Simulation summary

Crystal; Symmetry; System; Theory; Remark; Result; lab value
alpha-Ti; P6₃/mmc; (0001) surface, 13.9 Å film; SCAN; doubtful: it includes the strain energy of another functional's geometry; E_surf 2.19 J m-2; Ti (P63/mmc): mean surface energy 1.7 J/m²
NiCoFe₂; Pmmm; -; PBE; -; "length of lattice vector a 2.527 angstrom; b-axis length 3.508 angstrom; length of lattice vector c 5.108 angstrom; theoretical density 8.408 g/cm3; average nearest-neighbor distance 2.509 angstrom; shortest interatomic distance d_min 2.507 angstrom"; -
SiSeS; I212121; -; PET-OMat-S (machine-learned potential); -; heat of formation -0.52 eV atom⁻¹; -
LiAgS; Cmcm; -; LDA; -; theoretical minimum direct energy gap 1.947 eV; -
MoW₄; C2/m; (1 1 0) surface, 8.5 Å film; r2SCAN; -; density of states N(E) averaged over approximately EF ± 0.2 eV 0.710 states/eV per atom; -
WSSe; P3̄m1; two-dimensional structure, 1 layer; HSE06@PBE; -; theoretical energy gap 2.37 eV; WSSe (P3m1): optical gap 1.9 eV (film, 1 layer, 0 K, photoluminescence)
NiTiSi₂; Pmn2₁; (1 0 0) surface, 9.5 Å film; LDA; doubtful: it includes the strain energy of another functional's geometry; E_surf 1.74 J m-2; -
Fe₃Mn₂; -; slab cut parallel to the (001) plane, about 13 Å thick ({310} on the underlying cubic axes), with Ti for the outermost Mn; PBEsol; doubtful; "average nearest-neighbor distance 2.394 angstrom; thickness d from the bottommost to the topmost atom 12.39 angstrom; nearest-neighbor distance between a substituted site and the rest of the film 2.423 angstrom"; -
Co₂Zr; Fd3̄m; substitutional Sc on the Zr site, 1 in 8; LDA; -; ΔE_sub -0.11 eV; -
zinc-blende BeS; F4̄3m; -; AM05; -; theoretical energy gap 3.04 eV; band gap 5.5 eV
CuAuSb; Pmm2; neutral Sb self-interstitial, 24-atom cell, from the pure elements; PBE; doubtful: it includes the strain energy of another functional's geometry; formation energy 3.86 eV; -
B₂NP; R3m; -; PBEsol; -; heat of formation -0.36 eV atom⁻¹; -
B1 LuS; -; (1 1 0) surface, 11.3 Å film; PBE; -; work function 3.07 eV; -
InGaSb2; P3m1; (11-20) surface, 8.9 Å film; LAK; -; electron affinity χ 3.71 eV; -
Ru₃AlZr₂; P3̄m1; -; PBEsol; doubtful; energy of mixing ΔE_mix (reference states: ZrRu and AlRu, both in space group Pm3̄m) -40.72 meV per atom; -
MoW₃Se₄Te₄; Pm; -; PET-OMat-S+D3(BJ) (machine-learned potential); -; heat of formation -0.34 eV atom⁻¹; -
Mg3Au; -; (0001) film, about 13 Å thick; PBE; -; work function 3.32 eV; -
wurtzite GaSb; P6₃mc; (112̄0) surface, 8.6 Å film; PBEsol+D3; doubtful: it includes the strain energy of another functional's geometry; E_surf 0.65 J m-2; -
GeP; C2/m; two-dimensional structure, 1 layer; PBE+D3(BJ); -; theoretical energy gap 1.65 eV; bulk GeP (C2/m): band gap 0.9 eV
MoSi2-type AlAu₂; -; (1 1 0) surface, 7.0 Å film; PET-OMAD-S (machine-learned potential); -; E_surf 0.79 J m-2; -
MoSnS₄; P6̄m2; neutral missing S atom (next to 3 Mo), 24-atom cell, from the pure elements; MACE-MPA-0 (machine-learned potential); doubtful: it includes the strain energy of another functional's geometry; formation energy 2.79 eV; -
antifluorite K₂O; Fm3̄m; (1 1 0) surface, 11.2 Å film; r2SCAN; -; E_surf 0.40 J m-2; -
Ga₄SeS₃; P3m1; neutral Ga on the Se site, 32-atom cell; PBE+D3(BJ); doubtful: the moment doesn't fit the electron count, so bands are partly filled on this k-mesh; "theoretical widest gap in the density of states around EF 0.367 eV; theoretical electronic gap between occupied and empty levels 0.000 eV"; -
γ-AlLiO₂; -; (0 0 1) surface, 14.1 Å film; RPBE; -; ionization energy 6.21 eV; -